First-principles data

Q: What does DFT-r2SCAN give for Lu2TeO6 [P-31c]?
A: The total magnetic moment per atom is 0.00 μ_B/atom.

Task: estimate the r2SCAN+rVV10 result for 1T-NiLi2O2.
Answer: total magnetic moment per atom 0.00 μ_B/atom

Task: estimate the DFT-r2SCAN result for Co2KTe2 [I4/mmm] (remark: the magnetic order is undecided).
Answer: total magnetic moment per atom 0.00 μ_B/atom

Q: What does r2SCAN+rVV10 give for CaGeO6H6 [R3]?
A: The total magnetic moment per atom is 0.00 μ_B/atom.

Task: estimate the r2SCAN+rVV10 result for NiCs2Se4 [C2/m].
Answer: total magnetic moment per atom 0.00 μ_B/atom

Task: estimate the r2SCAN+U+rVV10 result for Fe2OBr4 [C2/m].
Answer: total magnetic moment per atom 0.00 μ_B/atom

Experimentally, RbNiF3 (P63/mmc) has a net moment of 0.151 μB/atom (at 4.2 K, from the saturation magnetisation, on a single crystal).
Task: estimate the r2SCAN+U result for hexagonal rubidium nickel fluoride.
Answer: total magnetic moment per atom 0.13 μ_B/atom

Task: estimate the r2SCANh result for strontium orthotitanate [P2_1/c].
Answer: total magnetic moment per atom 0.00 μ_B/atom